Simulation summary

GGA-PBEsol gives cubic Mo4GaTe8 (F-43m) a theoretical band gap of 0.00 eV. HSEsol gives orthorhombic SrMnOTe (Cmcm) a theoretical band gap of 0.00 eV. DFT-LDA gives cubic perovskite RbMnF3 a theoretical band gap of 2.23 eV. TPSS gives rhombohedral CdZnTe2 (R-3m) a theoretical band gap of 0.00 eV. GW (G0W0@PBE) predicts that trigonal LiAlS2 (P3m1) ((0001)-plane biaxial strain: +3%) has a theoretical band gap of 3.03 eV. GW (G0W0@PBE) predicts that 2H-SiC (P63mc) (-1% biaxial strain in the (0001) plane) has a theoretical band gap of 3.01 eV. In experiments on unstrained SiC (2H, P63mc), the band gap is 3.2 eV. HSE06@PBE gives willemite-II Si3N4 a theoretical band gap of 5.55 eV. Measurements on Si3N4 (amorphous) find a band gap of 5.0 eV (approximate value). r2SCANh gives trigonal LaAlO3 (P3m1) (in the GdAlO3 lattice) a theoretical band gap of 4.29 eV. In experiments on unstrained LaAlO3 (perovskite, R-3c), the band gap is 5.6 eV. GGA-PBE predicts that Mg2TiSiO6 (R3) (+1.6% biaxial strain in the (10-10) plane, other dimensions held) has a theoretical band gap of 3.26 eV. HSE predicts that ScLaO3 (C2/c) has a theoretical band gap of 5.74 eV. Experimentally, ScLaO3 (Pnma) has a band gap of 6.0 eV (onset of optical conductivity). PBE0@PBE gives CsCdF2I (Pmmm) (-1% biaxial strain in the (001) plane) a theoretical band gap of 3.92 eV. HSE06@PBE predicts that a two-dimensional (2D) nanosheet of ZrS2 has a theoretical band gap of 2.00 eV. r²SCAN gives tetragonal Ta2RuCo (P4/mmm) (remark: not the ground state) a theoretical band gap of 0.00 eV. HSE06@PBE predicts that monoclinic Cd2SSe (Cm) (sheared by +1.5% between the [100] and [010] axes) has a theoretical band gap of 1.59 eV. GGA-PBE predicts that monoclinic Ag2Cu3PdSn2 (Pm) has a theoretical band gap of 0.00 eV. HSEsol gives TiSi2C3 (P3m1) a theoretical band gap of 1.31 eV. GGA-PBEsol gives rhombohedral Ti5AlSiC3 (R3m) a theoretical band gap of 0.00 eV. r²SCAN predicts that Fe2Co5 (I4/mmm) has a theoretical band gap of 0.00 eV. GGA-PBEsol predicts that BaSrZr2O6 (Cmmm) has a theoretical band gap of 3.07 eV. B3LYP gives rhombohedral ZrSn3S8 (R-3m) a theoretical band gap of 1.84 eV. GW (G0W0@LDA) gives lonsdaleite (C) (P6_3/mmc) a theoretical band gap of 4.71 eV. Experiment gives C (diamond, Fd-3m) a band gap of 5.47 eV (300 K). PW91 predicts that a two-dimensional (2D) nanosheet of Mg2SnSe6Te has a theoretical band gap of 0.85 eV. TPSS predicts that tetragonal MgMoO4 (I4_1/amd) (in the MgCrO4 lattice) has a theoretical band gap of 3.67 eV. As measured, MgMoO4 (C2/m) has an optical gap of 4.97 eV (the energy at which the edge's Urbach tails converge, from 100 to 500 K, by optical absorption, on a single crystal). GGA-PBEsol predicts that vacancy-ordered double perovskite Cs2PdCl6 (in the Cs2PdBr6 lattice) has a theoretical band gap of 1.56 eV. PBE+D3(BJ) predicts that SiO2 (P6222) (-0.5% uniaxial strain along [0001]) has a theoretical band gap of 5.75 eV. Experiment gives unstrained SiO2 (quartz, P3121) a band gap of 9.0 eV (approximate). optB88-vdW predicts that rhombohedral GaInO3 (R3) has a theoretical band gap of 1.28 eV. When GaInO3 (β-Ga2O3 type, C2/m) is measured, the band gap is 3.3 eV (approximate). LAK predicts that monoclinic LiBSe2 (Cm) (pressurized to 10 GPa) has a theoretical band gap of 0.00 eV. HSE06@PBE predicts that tetragonal Zn4SnSiO8 (I-4) ((110)-plane biaxial strain: -0.5%) (remark: doubtful: the step to a band edge, which was taken from another method's bands, may not hold here) has a theoretical band gap of 3.64 eV. vdW-DF-C09 gives calcite-type AlBO3 (R-3c) ((0001)-plane biaxial strain: +3%) a theoretical band gap of 5.56 eV. rev-vdW-DF2 predicts that tetragonal BiVO4 (P-4m2) (pressurized to 10 GPa) (remark: doubtful: it relaxed to a cell whose proportions differ from the given one's by over 8%) has a theoretical band gap of 0.00 eV. r²SCAN gives TaVO5 (P21/m) a theoretical band gap of 1.84 eV. GGA-PBE predicts that HfZrTi2Ge4Si4 (C2) (+2.4% uniaxial strain along [100], other dimensions held) has a theoretical band gap of 0.00 eV.